compound & symmetry & system & functional & theoretical smallest valence-to-conduction band gap at the same k-point [eV] & experiment \\
\hline
demicheleite-(Br) (BiSBr) & Pnma & - & HSE06@PBE & 2.820 & BiSBr (Pnma): smallest direct gap 2.03 eV (film, photothermal deflection spectroscopy) \\
ZrHfSe4 & P-3m1 & +2% equibiaxial strain in (0001) & GW (G0W0 from PBE) & 1.617 & - \\
SnHfS4 & P-3m1 & +1% [11-20] uniaxial strain & PBE+D3(BJ) & 1.618 & - \\
VCa2N3 & C2/c & pressure: 2 GPa & GGA-PBEsol & 1.835 & - \\